{"formula": "potassium sodium lithium telluride KNaLi2Te2", "sg": "Pmma, orthorhombic", "xc": "HSE06 hybrid DFT", "computed minimum direct band gap [eV]": 2.821}
{"formula": "InS", "sg": "R3m", "case": "sheet, 2 layers", "xc": "HSE06@PBE", "computed minimum direct band gap [eV]": 2.131, "expt.": "bulk InS (β, orthorhombic): smallest direct gap 2.58 eV"}
{"formula": "magnesium telluride", "case": "(110)-oriented film, approximately 12 Å thick", "xc": "PW91", "computed minimum direct band gap [eV]": 0.526}
{"formula": "Ba2YTaO6", "sg": "Fm-3m", "case": "(110) surface, 8.9 Å film", "xc": "PBE0@PBE", "computed minimum direct band gap [eV]": 4.447, "expt.": "bulk Ba2YTaO6 (Fm-3m): band gap 4.6 eV (powder, diffuse reflectance)"}
{"formula": "RbInTe2", "case": "(101) film, about 8 Å thick", "xc": "HSEsol", "computed minimum direct band gap [eV]": 2.226}
{"formula": "hafnium zirconium sulfide Hf2ZrS6", "sg": "C2/m, monoclinic", "xc": "PBE+rVV10L", "computed minimum direct band gap [eV]": 0.972}
{"formula": "SnSb2S2Te2", "sg": "R3m, rhombohedral", "case": "two-dimensional crystal, 1 layer thick", "xc": "optB88-vdW", "computed minimum direct band gap [eV]": 0.489}
{"formula": "SrZnNF", "sg": "P4/nmm", "case": "(100) surface, 5.5 Å film", "xc": "HSE06@PBE", "computed minimum direct band gap [eV]": 1.809}